| crystal | space group | system | functional | remark | result | measured |
|---|---|---|---|---|---|---|
| tetragonal BaTiO3 | P4mm | - | GW (G₀W₀@LDA) | - | calculated smallest direct gap 3.672 eV | smallest direct gap 3.05 eV (tetragonal, single crystal, 298 K, from k^2 extrapolation, optical absorption edge) |
| Zn2Ag2AlAs | P4mm | - | PET-OMAD-S (machine-learned potential) | without LO-TO splitting | highest zone-center phonon frequency 249 cm⁻¹ | - |
| SrPbSi2O6 | P4/mmm | - | r2SCAN | - | mean electron effective mass 0.30 electron masses | - |
| TaWS2Se2 | P3m1 | - | PBE+D3(BJ) | - | formation energy -0.85 eV per atom | - |
| Ag5CuSn2 | Pm | -0.5% uniaxial strain along [001] | PET-MAD-S 1.6 (machine-learned potential) | - | energy relative to the unstrained cell 0.053 meV/atom; uniaxial stress, positive in tension -0.206 GPa | - |
| BaTaO3 | Pm-3m | under biaxial strain of -1% in the (111) plane | LDA | - | volume 13.1 Å³ per atom | - |
| SiGe5 | I-4m2 | - | PET-OMAD-S (machine-learned potential) | - | volume 22.2 Å³ per atom | - |
| rhombohedral GeSe | - | - | PET-MAD-S 1.6 (machine-learned potential) | doubtful: it relaxed to a cell whose proportions differ from the given one's by over 8%; without LO-TO splitting | highest zone-center phonon frequency 176 cm⁻¹ | GeSe (gamma, hexagonal layered, P63mc): highest zone-centre phonon 269 cm⁻¹ (Raman spectroscopy) |
| spinel MnGa2O4 | - | - | HSEsol | - | calculated smallest direct gap 3.047 eV; largest spin moment on one atom 4.504 μB | ordered moment 3.6 μB (cubic, for Mn, 4.2 K) |
| HfMoC2 | P4/mmm | - | PET-MAD-S 1.6 (machine-learned potential) | - | shear modulus (Hill average) 133.1 GPa; Young's modulus (Hill average) 342.2 GPa; elastic constant C11 423.4 GPa; elastic constant C12 260.7 GPa; elastic constant C13 117.4 GPa; elastic constant C33 561.4 GPa | - |
| WAs | I41md | - | PBE | - | bulk modulus 202 GPa | - |
| Pt3NiSi4 | R3 | - | MACE-MPA-0 (machine-learned potential) | - | formation energy -0.43 eV per atom | - |
| BiLaO3 | R3c | - | MACE-MPA-0 (machine-learned potential) | - | volume 17.8 Å³ per atom | - |
| beta-GaS | P63/mmc | - | PBE+D3(BJ) | - | calculated band gap 1.56 eV | band gap 2.5 eV |
| NiAl | R-3m | - | PBE | - | density of states within about 0.2 eV of the Fermi level 0.405 states/eV per atom; mean Fermi velocity 6.278 10⁵ m/s; energy relative to the P213 structure 217.9 meV/atom | - |
| CuIn2SnO6 | P-6m2 | +1% biaxial strain in the (0001) plane | r2SCAN | - | lattice constant a 3.573 Å; lattice constant c 11.46 Å; density 6.655 g/cm³; mean distance to the nearest neighbour 2.014 Å; shortest distance from O to its first shell of neighbours 1.916 Å; longest distance from O to its first shell of neighbours 2.063 Å | - |